First-principles data

CuPdO2 in Pmna, temperature: 300 by Boltzmann equation in the hybrid HSE06 (remark: without scattering by spins) -> directionally averaged HSE06 κL at room temperature 74.5 W/m-K, κL along the lowest-κ direction at room temperature (HSE06, BTE) 71.62 W/m-K, κph anisotropy ratio (max/min, 300 K, HSE06-BTE) 1.09
InSbS4 in I-4 by DFT-HSE06 -> calculated Eg 2.78 eV
(010)-oriented TiSi39C40 surface in Pm by DFT-r2SCAN -> surface energy γ 2.87 J m-2
K2Li2Ba4Ag4Po3Te9 in Imm2 by r2SCAN+rVV10 -> shear modulus G 21 GPa, Young's modulus E 51 GPa
V5B6 in Cmmm by DFT-r2SCAN -> magnetic moment per atom 0.00 μB per atom
LuAlGeO5 in Pbam, temperature: 300 by DFT-r2SCAN -> κL along the highest-κ direction at room temperature (r2SCAN, BTE) 8.63 W/m-K, isotopically pure average lattice thermal conductivity at room temperature (r2SCAN, BTE) 8.05 W/m-K, r2SCAN BTE 4ph share of heat-carrying phonon scattering at room temperature 3.8 %, Λ50 at room temperature (phonon BTE, r2SCAN) 68.6 nm, lattice thermal conductivity along the a axis at room temperature from the Boltzmann transport equation with r2SCAN 6.79 W/m-K, lattice thermal conductivity along the b axis at room temperature (BTE, r2SCAN) 8.63 W/m-K
PtHfO4 in Imma by DFT-r2SCAN -> shear modulus G 82 GPa, Young's modulus E 214 GPa
Sc5HfTi2N8 in P2/m by DFT-r2SCAN -> lowest principal plasma energy 3.13 eV, intermediate principal plasma energy normalized to the largest 0.99, α_sol (flat surface) 50 %, daylight transmittance at a film thickness of 200 nm 15 %, quasi-static Q_LSPR (−ε1/ε2) at 555 nm 0.00, R(555 nm) 6 %
L12 PtAu3 by DFT-r2SCAN -> calculated Eg 0.00 eV
SiS2 in P42/nmc by DFT-HSE06 -> calculated Eg 2.57 eV
KBaMn3GaAs4 in P2 by DFT-r2SCAN (remark: the magnetic order is undecided) -> magnetic moment per atom 0.50 μB per atom
marcasite-type ruthenium diantimonide by r2SCAN+rVV10 -> formation energy from the elements -0.30 eV atom⁻¹; vs experiment: formation enthalpy = -50.4 kJ/mol (give or take 0.016, by direct synthesis calorimetry)
NiPdO2 in Pmna by r2SCAN+U -> volume 11.8 Å^3/atom
Na3Li2BaNbNiAs4 in P1 by DFT-r2SCAN -> K0 37 GPa
Ac2Cu2O5 in Pbam, temperature: 300 by Boltzmann equation in r2SCAN+U -> r2SCAN+U average phonon linewidth-to-frequency ratio at room temperature 3.3 %, κC/(κP + κC) at room temperature (r2SCAN+U phonon BTE) 12.96 %
γ-yttrium disilicate in P21/c by DFT-HSE06 -> calculated Eg 6.73 eV
Y2NiS in Cmcm by DFT-r2SCAN -> minimum over directions of the phonon-limited resistivity ρ at room temperature (r2SCAN, with SOC correction if any) 38.09 uOhm cm
ZnAlAsSe in Pmm2 by r2SCAN+rVV10 -> shear modulus G 36 GPa, Young's modulus E 92 GPa
Ca6CBi2 in P-3m1 by DFT-r2SCAN -> volume 29.1 Å^3/atom
Pd8Pt2Ga in C2/m by DFT-r2SCAN -> magnetic moment per atom 0.00 μB per atom
LiBa3Nb2O5(BO3)2F in Amm2 by DFT-r2SCAN -> volume 13.6 Å^3/atom
TiFe3Co8Si4 in Pm-3m by DFT-r2SCAN -> volume 11.1 Å^3/atom
mercury sulfide (HgS) in Pnma, temperature: 900, phases: crystal by r2SCAN+rVV10 -> volume of the crystal at 900 K from ab initio molecular dynamics 25.84 Å^3/atom
yttrium antimonide (YSb) in F-43m by r2SCAN+rVV10 -> mass per unit volume 4.24 g/cm3, decomposition energy (negative if stable) 608 meV atom⁻¹, cohesive energy 4.37 eV atom⁻¹; vs experiment: YSb (Fm-3m): cohesive energy = 4.72 eV per atom (heats of formation); YSb (cubic, Fm-3m): density = 5.97 g/cm³
(10-12)-oriented Mg2IrSn surface in P63/mmc by DFT-r2SCAN -> surface energy γ 1.18 J m-2
Ti2Nb3MoC6 in C2/m by DFT-r2SCAN -> K0 302 GPa
DyGaTe in P-3m1 by r2SCAN+rVV10 (remark: 4f moments left out) -> magnetic moment per atom 0.00 μB per atom
Sn3TeS5 in P31m by r2SCAN+rVV10 -> magnetic moment per atom 0.00 μB per atom
Zr2AsTe in P63/mmc, spin-orbit: if heavy by Ziman's formula (on r2SCAN's electron-phonon coupling, with PBEsol's spin-orbit correction) -> temperature coefficient of the phonon-limited resistivity at room temperature (r2SCAN, with any spin-orbit correction) 0.353 % per K
barium gallate (BaGa2O4) in P21 by TASK -> calculated smallest vertical gap minus fundamental gap at the TASK level 0.00 eV
(001)-oriented ErNi2P2 surface in I4/mmm, nonmagnetic calculation by DFT-r2SCAN -> surface energy γ 1.50 J m-2
Na2ZnTiS4 in I-4 by DFT-r2SCAN -> volume 23.9 Å^3/atom